At the HSE level, pyrochlore V₂Y₂O₇ (pressurized to 4.5 GPa) shows a net magnetization of 0.18 μ_B/atom.
At the SCAN+rVV10 level, TaVPt2Se8 (P-1) shows a net magnetization of 0.17 μ_B/atom.
According to mBEEF, C15 ZrFe2 (Fd-3m) has a net magnetization of 1.14 μ_B/atom. In the lab, it shows a saturation moment per atom of 1.047 μB (4.2 K, saturation magnetization).
According to GGA-PBEsol, orthorhombic Ni₅Si (Pmmn, No. 59) (in the ferromagnetic phase) (remark: doubtful) has a net magnetization of 0.04 μ_B/atom.
According to MVS, tetragonal ZnAuNi₂ (P4/mmm, No. 123) (pressurized to 5 GPa) has a net magnetization of 0.18 μ_B/atom.
At the r²SCAN level, NpTe2 (P4/nmm) shows a net magnetization of 1.33 μ_B/atom.
At the LAK level, cubic GaMn₃ (Fm-3m, No. 225) (remark: not the ground state) shows a net magnetization of 2.76 μ_B/atom. In the lab, GaMn3 (cubic D0_3, Fm-3m) shows a saturation moment per atom of 0.133 μB (film, 300 K, on V-buffered MgO, possible atomic disorder).
According to r²SCAN, Fe6Co5Ni (Immm) has a net magnetization of 2.34 μ_B/atom.
At the GGA-PBEsol level, TiNbCd8 (P4/m) (remark: doubtful) shows a net magnetization of 0.26 μ_B/atom.
At the GAM level, orthorhombic InAl₂Fe₃Co₆ (Immm, No. 71) shows a net magnetization of 1.32 μ_B/atom.
At the N12 level, CuMoF6 (R-3) shows a net magnetization of 0.12 μ_B/atom.
At the BLYP level, rhombohedral MnAuO₂ (R-3m, No. 166) shows a net magnetization of 1.00 μ_B/atom.